BaSrHfSnO6 (P4/n) was studied in SevenNet-l3i5 (machine-learned potential), where its E_f equals -2.80 eV atom⁻¹.

Within SCAN, ordered Zr0.5Ti0.5O2 (#119) is found to have an E_f of -3.57 eV atom⁻¹. In the lab, ZrTiO4 (orthorhombic alpha-PbO2 type, disordered, Pbcn) shows a formation enthalpy of -2015 kJ/mol, or -3.481 eV/atom (powder, 298 K, oxide-melt solution calorimetry with tabulated oxide enthalpies).